Calculated properties

Compound & Symmetry & Case & Functional & Remark & Result & measured \\
\hline
HfTa2Zr3N6 & P-6m2 & keeping the HfTa2Nb3N6 lattice & r2SCAN+SOC & - & density of states within about 0.4 eV of the Fermi energy 0.340 states/eV per atom & - \\
scheelite-type LuVO4 & I41/a & +1% biaxial strain in the (110) plane, other dimensions held & DFT (r2SCAN) & - & ⟨d_NN⟩ 1.824 Å; minimum distance from V to its nearest neighbors 1.726 Å; longest center-to-vertex distance in the V coordination polyhedron 1.730 Å & - \\
Ca5STe4 & I-4m2 & - & PET-OMAD-S (machine-learned potential) & - & E_form -1.49 eV per atom & - \\
Hf2Zr2VMoNi2 & I4mm & - & DFT (PBEsol) & - & enthalpy of mixing ΔH_mix from the P4mm end members HfZrMoNi and HfZrVNi 2.780 meV per atom; ν_H 0.347; aggregate compressional wave velocity V_P 4.594 km/s; S-wave velocity of the polycrystalline material 2.224 km/s; θ_D^el 291.6 K & - \\
PdNi5 & Cmmm & - & r2SCAN+rVV10 & - & average volume per atom 11.2 Å^3/atom & - \\
CdPb4Te5 & I4/mmm & - & hybrid DFT (HSE06) & - & calculated direct band gap 1.329 eV; m_h* (harmonic average over directions) 0.161 mₑ & - \\
Ba3SrAg4Se6 & Cm & (100)-plane biaxial strain: -0.5% & PET-OMat-S (machine-learned potential) & - & strain energy 0.318 meV per atom; average in-plane normal stress (+ tensile, − compressive) -0.365 GPa & - \\
Ba2GaNbO6 & Fm-3m & - & DFT (r2SCAN) & doubtful & average electron effective mass 1.72 mₑ & - \\
Cd3S2Se & Imm2 & - & DFT (r2SCAN) & - & lowest ω_opt(Γ) (< 0 if imaginary) 45.31 1/cm; direction-averaged lattice contribution to the thermal conductivity at 300 K 9.279 W m-1 K-1; mean phonon thermal conductivity κ_ph at 300 K, excluding phonon-isotope scattering 9.563 W m-1 K-1 & - \\
BaRhAg2 & R-3m & - & DFT (r2SCAN) & - & E_form -0.05 eV per atom & - \\
Rb3ClBr2 & P-3m1 & - & DD-r2SCANH & - & calculated band gap 7.67 eV & - \\
HfTa2C3 & P-3m1 & - & MS1 & doubtful & density of states within about 0.4 eV of the Fermi energy 0.248 states/eV per atom & - \\
ZnGa4As4S & R3m & - & DFT (r2SCAN) & - & lowest ω_opt(Γ) (< 0 if imaginary) 44.99 1/cm; direction-averaged lattice contribution to the thermal conductivity at 300 K 20.10 W m-1 K-1; lattice thermal conductivity κ_⊥ (normal to c) at 300 K 21.78 W m-1 K-1; mean phonon thermal conductivity κ_ph at 300 K, excluding phonon-isotope scattering 20.52 W m-1 K-1 & - \\
Ta4Cr3 & I4/mmm & on the lattice of Ta4Mo3 & MS-PBEl & - & calculated band gap 0.00 eV & - \\
La2Ga2AlAs5 & I-4m2 & - & DFT (r2SCAN) & - & density 4.728 g cm⁻³; ⟨d_NN⟩ 2.588 Å; lattice parameter a 4.226 Å; cell parameter along the c axis 32.20 Å; average distance from the La site to its 4 nearest neighbors 2.907 Å & - \\
V5Al & Cmmm & at 10 GPa & PET-OMat-S (machine-learned potential) & - & average volume per atom 13.0 Å^3/atom & - \\
MgZn2S2Se & P3m1 & - & DFT (PBEsol) & - & lowest ω_opt(Γ) (< 0 if imaginary) 49.83 1/cm; mean high-frequency relative permittivity 5.731; direction-averaged lattice contribution to the thermal conductivity at 300 K 12.95 W m-1 K-1; lattice thermal conductivity κ_⊥ (normal to c) at 300 K 14.46 W m-1 K-1; lattice thermal conductivity parallel to c (300 K) 9.940 W m-1 K-1; mean phonon thermal conductivity κ_ph at 300 K, excluding phonon-isotope scattering 13.58 W m-1 K-1 & - \\
zincite (zinc(II) oxide) & - & (10-10)-plane biaxial strain: -2.4% & DFT (PBEsol) & - & calculated band gap 0.70 eV & unstrained ZnO (P63mc): band gap = 3.4 eV (0 K) \\
Cd4SSeTe2 & R3m & - & Stillinger-Weber (force field) & - & average volume per atom 29.9 Å^3/atom & - \\
Mg7In & Fm-3m & - & SOGGA & - & ν_H 0.258; aggregate compressional wave velocity V_P 5.199 km/s; S-wave velocity of the polycrystalline material 2.967 km/s; θ_D^el 348.3 K & - \\
ZrAuGa & P63mc & - & DFT (r2SCAN) & - & E_form -0.69 eV per atom & - \\
Mg4PdAg & P4/mmm & - & DFT (PBEsol) & - & electron-phonon resistivity at 300 K 5.2 uOhm cm & - \\
Hf3ZrBi2P2 & P3m1 & - & PET-OMAD-S (machine-learned potential) & without LO-TO splitting & highest-frequency Γ mode without LO–TO splitting 387 1/cm & - \\
MnNi5Sn2N2 & I4/mmm & - & SevenNet-l3i5 (machine-learned potential) & - & compression modulus 156 GPa & - \\
RbReCl6 & R-3 & +1% biaxial strain in the (10-10) plane & DFT (r2SCAN) & - & magnetic moment 0.25 μ_B/atom & - \\
Cu3Y3SeS5 & P31m & - & PET-OMat-S (machine-learned potential) & - & lowest ω_opt(Γ) (< 0 if imaginary) 34.24 1/cm & - \\
GaZn5 & P-3m1 & keeping the GaAl5 lattice & DFT (LDA) & - & density of states within about 0.2 eV of the Fermi energy 0.314 states/eV per atom & - \\
Hf3S2Se3Te & P3m1 & - & rVV10 & - & average volume per atom 25.6 Å^3/atom & - \\
PtNi2Ge3 & P4/mmm & - & DFT (LDA) & - & E_form -0.12 eV per atom & - \\
A15 Cr3Pt & - & at 6 GPa & DFT (LDA) & - & average volume per atom 11.8 Å^3/atom & Cr3Pt (Pm-3n) at ambient pressure: volume = 13.08 Å³/atom (diffraction) \\
Na2PtS2 & Immm & - & hybrid DFT (HSE06) & doubtful & average electron effective mass 0.41 mₑ & - \\
Cs4OI2 & I4/mmm & - & hybrid DFT (HSE06) & - & calculated direct band gap 2.010 eV & - \\